We ran PBEsol on hexagonal Ag₂V₃S₆Se in P6̄2m, hexagonal and found that its mean density of states in a window of roughly ±0.4 eV centred on E_F is 0.454 states/eV per atom.
When the (112̄0) hexagonal CdSnS₂ surface in P6₃mc, hexagonal (9.9 Å thick film) is calculated with PBEsol, the ionization potential (IP) is 5.28 eV.
When tetragonal Zr₃Pd₅ in P4/mmm, tetragonal is calculated with r2SCAN, the cell volume per atom is 17.6 Å³ per atom.
We ran SOGGA on Ca_W in triclinic CuWO₄ (1/4 substitution) (remark: not the ground state) and found that its calculated HOMO-LUMO energy gap ΔE_HL is 0.000 eV.
We ran M11 on As_P in orthorhombic Zn₂PN₃ in Cmc2₁, orthorhombic (1/6 substitution) and found that its calculated largest spacing between adjacent energy levels near the Fermi level is 9.699 eV and its calculated HOMO-LUMO energy gap ΔE_HL is 9.699 eV. As measured, undoped Zn2PN3 (Cmc21) has a band gap of 4.2 eV (powder, N K-edge X-ray emission and absorption spectroscopy).
When monoclinic NbCr₂Se₆ in C2/m, monoclinic is calculated with HISS, the net magnetic moment μ is 0.60 μB/atom.
When the (101̄0) hexagonal Li₂IrSi₃ surface in P6₃/mmc, hexagonal (12.9 Å thick film) is calculated with MACE-MPA-0 (machine-learned potential), the surface energy per unit area is 0.72 J/m².
We ran PBEsol on the (112̄0) rhombohedral CaPuO₄ surface in R3̄m, rhombohedral (5.8 Å thick film) and found that its net magnetic moment μ is 0.33 μB/atom.
When the (110) cubic IrGe₂ surface in Fm3̄m, cubic (12.5 Å thick film) is calculated with PBEsol, the E_vac − E_F is 4.73 eV.
When monoclinic Mg₃SnSTeSe₂ in Cm, monoclinic is calculated with PET-MAD-S 1.6 (machine-learned potential), the compression modulus is 50 GPa.
We ran PET-MAD-S 1.6 (machine-learned potential) on the (112̄0) rhombohedral Mg₂Au₄AgAl surface in R3̄m, rhombohedral (9.1 Å thick film) and found that its surface energy per unit area is 0.94 J/m².
We ran LDA on a neutral Br vacancy in MoOBr4 in I4 (30-atom cell, from the pure elements) (remark: doubtful: it includes the strain energy of another functional's geometry) and found that its formation energy is 2.04 eV.
When CdGePAs in Cc is calculated with PBEsol (remark: doubtful: the gap is so narrow that the bands may be inverted), the hole effective mass m_h* harmonically averaged over directions is 0.054 m_0.
We ran vdW-DF2 on a thin film exposing the (110) face of Hf₃SiN (thickness t ≈ 10 Å (ordered-cell indices)) and found that its mean density of states in a window of roughly ±0.2 eV centred on E_F is 0.708 states/eV per atom.
When Pb_Li (site 1 of 3) in monoclinic Li₂PtO₃ in C2/m, monoclinic (1/12 substitution) is calculated with r²SCAN+SOC (remark: doubtful: it includes the strain energy of another functional's geometry), the substitution energy E_sub is 5.24 eV.
When Ru2Ir3Zn in P4/mmm is calculated with PBEsol, the calculated bandgap is 0.00 eV.